According to Boltzmann equation in r2SCAN, AlGeO3 (P-31m, No. 162) has a share of the lattice thermal conductivity that is tunnelling between modes at 300 K by the Boltzmann equation in r2SCAN of 1.26 %, a ratio of the lattice thermal conductivity in r2SCAN at 300 K in the best direction to that in the worst of 1.53, a lattice thermal conductivity in r2SCAN at 300 K in the worst direction of 33.17 W/(m K), a mean width of the phonons, as a share of their frequency, in r2SCAN at 300 K of 0.6 % and a mean lattice thermal conductivity at 300 K by the Boltzmann equation in r2SCAN of 44.82 W/(m K).

At the r2SCANh level, ordered PtSe0.5S0.5 (P-4m2, No. 115) shows a formation energy of -0.53 eV per atom.

According to r2SCAN+rVV10, a (100)-oriented surface of TlBiP2Se6 (P2_1/c, No. 14) has an ionization potential of 5.74 eV.

According to r2SCAN+rVV10, RbClO4 (Pnma) has a formation energy of -0.78 eV per atom. When it is measured, the formation enthalpy is -437.2 kJ/mol (298.15 K, evaluated thermochemical table).

At the strained cells' stresses (r2SCAN+rVV10) level, LiCl (P63mc) shows a longitudinal modulus, as AMSET was given it of 40 GPa.

According to r2SCAN meta-GGA, spinel MgAl2S4 has a volume of 18.8 Å³ per atom. In the lab, MgAl2S4 (Pnma) shows a volume of 19.10 Å³/atom (diffraction).

At the r2SCAN+rVV10 level, Sb4Te3 (R-3m) shows a volume of 32.2 Å³ per atom.

According to Boltzmann equation in r2SCAN+rVV10, CdBe2Se3 (Fdd2, No. 43) has a share of the lattice thermal conductivity that is tunnelling between modes at 300 K by the Boltzmann equation in r2SCAN of 3.41 %, a ratio of the best direction's lattice thermal conductivity to the worst's at 300 K by the Boltzmann equation in r2SCAN of 1.05, a lattice thermal conductivity in its worst direction at 300 K by the Boltzmann equation in r2SCAN of 6.58 W/(m K), a mean width of the phonons, as a share of their frequency, at 300 K by the Boltzmann equation in r2SCAN of 0.84 % and a mean lattice thermal conductivity at 300 K by the Boltzmann equation in r2SCAN of 6.74 W/(m K).

According to r2SCAN's bands fitted to HSE06's (with spin-orbit coupling), ZrGe2O6 (P4_2/mnm, No. 136) (temperature: 900, bands: hse06, carriers: holes, doping: 19) has a band gap of the bands used, in HSE06 with spin-orbit coupling of 4.46 eV.

According to r2SCAN meta-GGA, Mg2HgS3 (Cmc2_1, No. 36) has a calculated least direct gap of 2.42 eV.

According to r2SCAN meta-GGA, La4TaN5 (I4/m) has a bulk modulus of 144 GPa.

According to r2SCAN meta-GGA, CaTi2O4 (Cmcm, No. 63) has a formation energy of -3.23 eV per atom.

According to r2SCAN meta-GGA, Hf2ZrIrN (Cmcm, No. 63) has a bulk modulus of 194 GPa.

According to HSE06+D3, AgGaTe2 (I-42d, No. 122) has a calculated band gap of 1.39 eV. Experiment gives AgGaTe2 (I-42d) a band gap of 1.32 eV (chalcopyrite, direct).

At the r2SCAN meta-GGA level, Rh3Sn (P6_3/mmc, No. 194) shows a net magnetic moment of 0.00 μB per atom.

At the r2SCAN+U, with HSE06's ε∞ level, FeTe6O13 (R-3, No. 148) shows a static dielectric constant of 28.8.

At the r2SCAN+U level, GeV3O9 (P4/ncc) shows a net magnetic moment of 0.00 μB per atom.

At the r2SCAN meta-GGA level, Cd2AsI (I-42d) shows a formation energy of -0.40 eV per atom.

According to r2SCAN+rVV10, a (112)-oriented surface of V3Mn4Al (Pmmm, No. 47) has a surface energy of 2.36 J/m².

According to r2SCAN meta-GGA, CrB2 (R-3m, No. 166) has a calculated band gap of 0.00 eV. Experiment gives CrB2 (P6/mmm) a band gap of 0 eV (a metal, no gap).

At the r2SCAN meta-GGA level, Sc5Sn3 (P6_3/mcm, No. 193) shows a density of 5.15 g/cm³, an energy above competing phases of -82 meV/atom, a cohesive energy of 4.47 eV/atom and a states at Fermi level of 0.61 per eV per atom.

At the HSE06+D3 level, K4ZnAs2 (R-3m, No. 166) shows a volume of 34.2 Å³ per atom. Experiment gives it a volume of 36.67 Å³/atom (293 K, diffraction).

At the r2SCAN+rVV10 level, a (0001)-oriented surface of Ba3Zn2Ga4 (P-6m2, No. 187) shows a surface energy of 0.85 J/m².

According to Boltzmann equation in r2SCAN, with Si's mass set to 72.6, Ga2SiO5 (Pnnm, No. 58) (temperature: 300, mass of: Si, mass: 72.6) has a share of the lattice thermal conductivity that is tunnelling between modes at 300 K by the Boltzmann equation in r2SCAN, with one element's mass changed of 10.03 %, a share of the heat-carrying phonons' scattering that is by four-phonon collisions at 300 K by the Boltzmann equation in r2SCAN, with one element's mass changed of 13.5 %, a free path beyond which half of the heat is carried at 300 K by the Boltzmann equation in r2SCAN, with one element's mass changed of 35.8 nm, a lattice thermal conductivity along a at 300 K by the Boltzmann equation in r2SCAN, with one element's mass changed of 3.64 W/(m K), a lattice thermal conductivity along b at 300 K by the Boltzmann equation in r2SCAN, with one element's mass changed of 5.88 W/(m K) and a lattice thermal conductivity along c at 300 K by the Boltzmann equation in r2SCAN, with one element's mass changed of 5.91 W/(m K).

At the r2SCAN+rVV10 level, Na4As3 (Cmcm, No. 63) shows a formation energy of -0.52 eV per atom.

At the r2SCAN meta-GGA level, the (110) surface of Au2HfIn (Fm-3m) shows a work function of 4.61 eV.

According to r2SCAN+rVV10, Ga2Te3 (Cc, No. 9) has a largest acousto-optic figure of merit for longitudinal sound of 100.19 10⁻¹⁵ s³/kg, a largest Brillouin figure n⁷p²/ρv of 2895 10⁻⁹ m² s/kg, a change of the mean refractive index with pressure of 47.87 10⁻³ per GPa and a largest stress-optic coefficient of 30.7 per TPa.

According to r2SCAN, quasi-harmonic to first order, Ta6Cu8Be15 (Fm-3m, No. 225) has a mean linear thermal expansion at 300 K by r2SCAN of 9.0 10⁻⁶/K, a mean linear thermal expansion from 300 to 1000 K by r2SCAN of 10.5 10⁻⁶/K, a mean Grüneisen parameter at 300 K by r2SCAN of 1.54 and a thermal pressure coefficient at 300 K by r2SCAN of 4.67 MPa/K.

According to HSE06 hybrid DFT, CaGeN2 (I-42d) has a calculated least direct gap of 4.03 eV.

According to r2SCAN+U, SnV6O12 (R-3, No. 148) has a volume of 10.1 Å³ per atom.

At the r2SCAN+DMFT at 600 K with a fixed double counting level, Mn3FeAl4 (P4/mmm, No. 123) (double counting: fixed, kelvin: 600, wavelength: 555) shows a paramagnet's gap in DMFT's optics of 0.0 eV, a reflectance at 555 nm by DMFT of 48 %, an absorption coefficient at 555 nm by DMFT of 61.2 per μm, a weight of the conductivity under 0.5 eV by DMFT, as a share of the bands' of 40 %, a solar absorptance of a metal's flat surface by DMFT of 44 % and a daylight transmittance of a metal's 10 nm film by DMFT of 31 %.

According to HSE06 hybrid DFT, Sr4V2O9 (P-3c1) has a calculated least direct gap of 3.52 eV.